Calculated properties

With sX-LDA, we obtain for CaIn₂Pb (space group P4/mmm) an average DOS within approximately ±0.2 eV of the Fermi level of 0.408 states/eV per atom and a mean Fermi speed of 7.969 10⁵ m/s.
With DFT (PBEsol), we obtain for RhCo3Ag3Cu (space group P-4m2) a unit cell dimension a of 3.830 Å, a length of lattice vector c of 7.265 Å, a D_calc of 10.39 g/cm3 and a nearest-neighbor distance averaged over all atoms of 2.590 Å.
With PBEsol+DMFT, we obtain for NiSiP₂ (space group Ima2) a largest long-lived d-shell local moment in the paramagnetic state of 0.112 μB, a largest instantaneous d-shell magnetic moment of 1.032 μB and a quasiparticle mass renormalization of 1.215.
With HSE06 hybrid DFT, we obtain for Pb3CdSe4 (space group I4/mmm) a calculated Eg of 0.47 eV.
Calculations on Y₃MnO (space group P4/mbm) with r²SCAN+SOC yield a calculated Eg of 0.00 eV.
With HSE06 hybrid DFT, we obtain for Pt₃Ag (space group Pmm2) an average volume per atom of 15.6 Å3/atom. Measurements on Pt3Ag (Pm-3m) find a volume of 14.83 Å³/atom (diffraction).
With SevenNet-0 (machine-learned potential), we obtain for InGaAl₂O₆ (space group Cm) (remark: doubtful: it relaxed to a cell whose proportions differ from the given one's by over 8%) an incompressibility of 146 GPa.
Calculations on Cs₂TiWN₄ (space group I4̄) with HSE06 hybrid DFT yield a calculated direct band gap of 2.495 eV, a GH of 38.98 GPa, an isotropic Young's modulus in the Voigt–Reuss–Hill (VRH) scheme of 100.5 GPa, a C11 of 141.0 GPa, a C12 of 31.93 GPa and a C13 of 63.91 GPa.
Calculations on LaYFe2CSi2 (space group Cm) (+2.4% uniaxial strain along [010]) with HSE03 yield a calculated Eg of 0.00 eV.
Calculations on BeMnS2 (space group I-42d) (at 4.5 GPa) with LAK yield a magnetic moment per atom of 0.00 Bohr magnetons per atom.
With DFT-LDA, we obtain for Nb₂MoSi₂ (space group P4/mbm) an average DOS within approximately ±0.2 eV of the Fermi level of 0.625 states/eV per atom.
Calculations on NbCr₈ (space group I4/mmm) with TPSS yield a calculated Eg of 0.00 eV.